When rhodochrosite (MnCO3) in R-3c is calculated with PBEsol, Reuss's bound at 300 K, on the crystal relaxed again in that, the bulk modulus is 97 GPa. As measured, it has a bulk modulus of 108 GPa (compression equation of state).
We ran r²SCAN+D3, Reuss's bound, as under hydrostatic pressure on hexagonal lanthanum oxide and found that its bulk modulus is 118 GPa. Experimentally, it has a bulk modulus of 102 GPa (powder, high-pressure X-ray diffraction).
We ran PBEsol, Reuss's bound at 300 K, on the crystal relaxed again in that on hcp technetium in P6₃/mmc, hexagonal and found that its bulk modulus is 317 GPa. Experimentally, it has a bulk modulus of 281 GPa.
When scheelite-type BaMoO4 in I41/a is calculated with PBE, under hydrostatic pressure, the bulk modulus is 55 GPa. Measurements on it find a bulk modulus of 56 GPa (scheelite, high-pressure synchrotron powder X-ray diffraction).
When orthorhombic beryllium silicon nitride in Pna2₁, orthorhombic is calculated with r²SCAN, the bulk modulus is 236 GPa.
When rutile nickel fluoride in P4₂/mnm, tetragonal is calculated with RPBE, the bulk modulus is 90 GPa. When NiF2 (P42/mnm) is measured, the bulk modulus is 120.7 GPa (adiabatic).
We ran r²SCAN on γ-germanium nitride in Fd3̄m, cubic and found that its bulk modulus is 247 GPa. In the lab, Ge3N4 (Fd-3m) shows a bulk modulus of 295 GPa (powder, high-pressure equation of state).
When hcp gadolinium is calculated with revPBE, the bulk modulus is 32 GPa. In the lab, it shows a bulk modulus of 37.9 GPa (CRC handbook value).
When BaTiSi3O9 in P-6c2 is calculated with SCAN, the bulk modulus is 117 GPa. Experimentally, it has a bulk modulus of 117.9 GPa (benitoite, low-pressure hexagonal, single crystal, single-crystal X-ray diffraction compression).
We ran PBE0 on monoclinic zinc tungstate in P2/c, monoclinic and found that its bulk modulus is 150 GPa. Experimentally, it has a bulk modulus of 145 GPa (wolframite, powder, high-pressure x-ray diffraction).
When L12 trinickel aluminide is calculated with r²SCAN+D3, the bulk modulus is 211 GPa. As measured, Ni3Al (Pm-3m) has a bulk modulus of 165 GPa (powder, energy-dispersive XRD in diamond anvil cell).
When K2Zn(CN)4 in Fd-3m is calculated with GGA-PBEsol, the bulk modulus is 18 GPa.
When CsCl-type CsI in Pm-3m is calculated with r²SCAN0, the bulk modulus is 12 GPa. Measurements on it find a bulk modulus of 12.5 GPa (isothermal, piston-cylinder compression).
When cubic cadmium fluoride is calculated with r²SCAN, the bulk modulus is 114 GPa. Experimentally, it has a bulk modulus of 106 GPa.
We ran r²SCAN+rVV10, Reuss's bound, as under hydrostatic pressure on paraelectric antimony sulfoiodide in Pnma, orthorhombic and found that its bulk modulus is 20 GPa.
When Al2W3O12 in Pbcn is calculated with PBE+U, Reuss's bound, as under hydrostatic pressure, the bulk modulus is 60 GPa.
When orthorhombic nickel orthovanadate in Cmce, orthorhombic is calculated with BLYP, the bulk modulus is 121 GPa. When Ni3V2O8 (Cmce) is measured, the bulk modulus is 143 GPa (powder, high-pressure X-ray diffraction to 7.6 GPa).
When matlockite-type lead fluorobromide is calculated with vdW-DF-cx, Reuss's bound, as under hydrostatic pressure, the bulk modulus is 47 GPa.
When HoPO4 in I41/amd is calculated with HSE06+D3, the bulk modulus is 165 GPa. Measurements on it find a bulk modulus of 152 GPa (zircon, single crystal, 300 K, high-pressure single-crystal XRD).
When hP12-WB2 in P63/mmc is calculated with r²SCAN, the bulk modulus is 338 GPa. Measurements on WB2 (P63/mmc) find a bulk modulus of 349 GPa (powder, ultrasonic).
We ran RPBE on beta-silver iodide and found that its bulk modulus is 19 GPa. Experimentally, it has a bulk modulus of 24 GPa (B4, 295 K).
We ran PBE+D3 on PrFe4P12 in Im-3 and found that its bulk modulus is 171 GPa.
We ran B3LYP on body-centered cubic tungsten and found that its bulk modulus is 309 GPa. Experiment gives W (Im-3m) a bulk modulus of 323.2 GPa (300 K).
We ran optB88-vdW on alpha-scandium and found that its bulk modulus is 57 GPa. Experimentally, it has a bulk modulus of 54.6 GPa (298 K).